Simulation summary

CuAlTe$_2$ in No. 122, -2.4% isotropic strain within the (001) plane; PET-OMat-S (machine-learned potential) (remark: without LO-TO splitting); top zone-centre optical mode 321 cm⁻¹
In2S3 in R-3m; rVV10 (remark: doubtful: it relaxed to a cell whose proportions differ from the given one's by over 8%; without LO-TO splitting); top zone-centre optical mode 274 cm⁻¹ [measured: In2S3 (beta, I41/amd): highest zone-centre phonon 368 cm⁻¹ (300 K, Raman)]
In$_3$GaP$_3$Sb in No. 160, at the lattice parameters of In$_3$GaAs$_3$Sb; DFT-PBEsol (remark: without LO-TO splitting); top zone-centre optical mode 314 cm⁻¹
In$_2$AsAlSb$_4$ in No. 6; DFT-r2SCAN (remark: without LO-TO splitting); top zone-centre optical mode 316 cm⁻¹
SiGe$_3$ in No. 160, -1.5% isotropic strain within the (0001) plane; DFT-PBEsol (remark: without LO-TO splitting); top zone-centre optical mode 405 cm⁻¹
rutile VO$_2$ in No. 136, -0.75% isotropic strain within the (110) plane; DFT-r2SCAN (remark: without LO-TO splitting); top zone-centre optical mode 665 cm⁻¹ [measured: unstrained VO2 (low-temperature phase, P21/c): highest zone-centre phonon 710 cm⁻¹ (infrared-active, E perpendicular to a_m, infrared spectroscopy)]
Ag3AsSe4 in P-43m, -2.4% biaxial strain in the (111) plane, other dimensions held; PET-OMAD-S (machine-learned potential) (remark: without LO-TO splitting); top zone-centre optical mode 245 cm⁻¹
BeZn$_5$S$_4$Te$_2$ in No. 8; DFT-r2SCAN (remark: without LO-TO splitting); top zone-centre optical mode 476 cm⁻¹
HgGaI in P3m1; r2SCAN+rVV10 (remark: without LO-TO splitting); top zone-centre optical mode 97 cm⁻¹
B$_3$N$_2$P in No. 44; BLYP (remark: without LO-TO splitting); top zone-centre optical mode 982 cm⁻¹
MgZnCd$_2$Te$_4$ in No. 8, biaxially strained by +3% in the (010) plane, cell otherwise fixed; DFT-r2SCAN (remark: without LO-TO splitting); top zone-centre optical mode 238 cm⁻¹
CdZnGe$_2$Bi$_4$ in No. 82; DFT-r2SCAN (remark: without LO-TO splitting); top zone-centre optical mode 187 cm⁻¹
Ga$_5$AlN$_4$As$_2$ in No. 156, at the lattice parameters of Ga$_5$AlN$_4$P$_2$; DFT-r2SCAN (remark: without LO-TO splitting); top zone-centre optical mode 677 cm⁻¹
Ga3PSb2 in P3m1; PET-OMat-S (machine-learned potential) (remark: without LO-TO splitting); top zone-centre optical mode 324 cm⁻¹
HgCd4STe4 in R3m, +1.6% biaxial strain in the (0001) plane; MACE-MPA-0 (machine-learned potential) (remark: without LO-TO splitting); top zone-centre optical mode 244 cm⁻¹
CaMo$_2$O$_4$ in No. 141, +2.4% uniaxial deformation along [100]; DFT-r2SCAN (remark: without LO-TO splitting); top zone-centre optical mode 589 cm⁻¹
Sc$_2$B in No. 164; HSE06+D3(BJ) (remark: without LO-TO splitting); top zone-centre optical mode 520 cm⁻¹
PbTe in No. 194, biaxially strained by +2.4% in the (11$\bar{2}$0) plane, cell otherwise fixed; DFT-PBEsol (remark: without LO-TO splitting); top zone-centre optical mode 100 cm⁻¹ [measured: unstrained PbTe (rocksalt, Fm-3m): highest zone-centre phonon 31.46 cm⁻¹ (296 K, inelastic neutron scattering)]
Zn$_2$ZrO$_4$ in No. 74; PET-MAD-S 1.6 (machine-learned potential) (remark: without LO-TO splitting); top zone-centre optical mode 667 cm⁻¹
laitakarite (Bi$_4$Se$_3$), +3% isotropic strain within the (0001) plane; DFT (LDA) (remark: without LO-TO splitting); top zone-centre optical mode 155 cm⁻¹
Zr$_2$MoRh in No. 123; DFT-PBEsol (remark: without LO-TO splitting); top zone-centre optical mode 234 cm⁻¹
InGa$_2$AlP$_4$ in No. 111; DFT-r2SCAN (remark: without LO-TO splitting); top zone-centre optical mode 422 cm⁻¹
BaCdAl in No. 139, at the lattice parameters of BaMgAl; PET-OMAD-S (machine-learned potential) (remark: without LO-TO splitting); top zone-centre optical mode 222 cm⁻¹
PoAlGaO$_4$ in No. 119; r2SCAN+D4 (remark: without LO-TO splitting); top zone-centre optical mode 823 cm⁻¹
CoB in No. 63, applied [010]–[100] shear of +2.25%; DFT-HSE06 (remark: without LO-TO splitting); top zone-centre optical mode 727 cm⁻¹
triclinic AgGaGeSeS3 in P1, #1; DFT-PBEsol (remark: without LO-TO splitting); top zone-centre optical mode 373 cm⁻¹
Y4GaN5 in Immm; DFT-HSE06 (remark: without LO-TO splitting); top zone-centre optical mode 632 cm⁻¹
MgYZn2Al in I-4m2, on the lattice of MgYZn2In; DFT-r2SCAN (remark: without LO-TO splitting); top zone-centre optical mode 272 cm⁻¹
AlTe in No. 225, +0.75% uniaxial deformation along [001]; PET-OMAD-S (machine-learned potential) (remark: without LO-TO splitting); top zone-centre optical mode 166 cm⁻¹
CGe2Si5 in P3m1, +2.25% shear strain between [11-20] and [1-100]; DFT (LDA) (remark: without LO-TO splitting); top zone-centre optical mode 640 cm⁻¹
TaMo3S4Se4 in P3m1; rVV10 (remark: without LO-TO splitting); top zone-centre optical mode 426 cm⁻¹
In$_3$AlAs$_4$ in No. 38; DFT-r2SCAN (remark: without LO-TO splitting); top zone-centre optical mode 331 cm⁻¹